Calculated properties

- spinel LiNi2O4: DFT-r2SCAN mean atomic volume 9.2 Å^3/atom
- NaYCoWO6 [P21]: r2SCAN+U mean atomic volume 11.5 Å^3/atom
- CuZr2O5 [P-1]: DFT-r2SCAN mean atomic volume 12.0 Å^3/atom
- ZnAl2TaS6 [P2/c]: r2SCAN+rVV10 mean atomic volume 18.4 Å^3/atom
- Ni6ZnSn [P-6m2]: DFT-r2SCAN mean atomic volume 11.9 Å^3/atom
- ScGeO2(BO3) [P2_1/c]: DFT-r2SCAN mean atomic volume 9.7 Å^3/atom
- Al2TiS4 [P-4m2]: HSE06+D3 mean atomic volume 17.6 Å^3/atom
- CaF2 [P6_3/m]: DFT-r2SCAN mean atomic volume 13.9 Å^3/atom [measured: CaF2 (Fm-3m): volume = 13.59 Å³/atom (298 K, diffraction)]
- Ag2ZnSnS3 [P2_1]: r2SCAN+rVV10 mean atomic volume 21.0 Å^3/atom
- Zn2OS [P2_1]: r2SCAN+rVV10 mean atomic volume 15.6 Å^3/atom
- Cu5Al3Cr2O10 [C2/m]: r2SCAN+U mean atomic volume 10.3 Å^3/atom
- ZrN2O5 [P-1]: HSE06+D3 mean atomic volume 13.0 Å^3/atom
- Ca2NiZn2P3 [P6_3/mmc]: DFT-r2SCAN mean atomic volume 18.4 Å^3/atom
- CaZrAs [P4/nmm]: DFT-r2SCAN mean atomic volume 23.4 Å^3/atom
- AuInHfO5 [P1]: DFT-r2SCAN mean atomic volume 13.7 Å^3/atom
- GaGeSb [Imm2]: r2SCAN+rVV10 mean atomic volume 26.5 Å^3/atom
- Ni2TiSiO6 [C2/c]: r2SCAN+U mean atomic volume 10.0 Å^3/atom
- LuYMoFe3 [P6_3mc]: DFT-r2SCAN mean atomic volume 17.0 Å^3/atom
- MnPt2AsF3 [P4/nmm]: r2SCAN+rVV10 mean atomic volume 17.6 Å^3/atom
- Sr3MnAsF5 [P6_3mc]: r2SCAN+U mean atomic volume 18.5 Å^3/atom
- MoCrAl4 [Pmmm], no spin: DFT-r2SCAN mean atomic volume 14.3 Å^3/atom
- HgMnTe [P4/nmm]: r2SCAN+rVV10 mean atomic volume 29.2 Å^3/atom
- Hf3WN6 [Pna21]: DFT-r2SCAN mean atomic volume 12.5 Å^3/atom
- Sr3Nb2As4 [Pmn2_1]: DFT-r2SCAN mean atomic volume 26.7 Å^3/atom
- MnTiO4 [Cmmm]: r2SCAN+U mean atomic volume 9.9 Å^3/atom
- CoHfSnO6 [Pna21]: r2SCAN+U+rVV10 mean atomic volume 10.7 Å^3/atom
- ZrSnO3 [R-3]: r2SCAN+rVV10 mean atomic volume 17.2 Å^3/atom
- HfTi10MnB24 [Cmmm]: DFT-r2SCAN mean atomic volume 8.6 Å^3/atom
- Y2V3Ni [C2]: DFT-r2SCAN mean atomic volume 19.0 Å^3/atom
- CoRh3O6 [R3m]: r2SCAN+U mean atomic volume 11.0 Å^3/atom
- FeAlSb [P3m1]: r2SCAN+rVV10 mean atomic volume 20.5 Å^3/atom
- InTi3N5 [P4/nmm]: DFT-r2SCAN mean atomic volume 13.3 Å^3/atom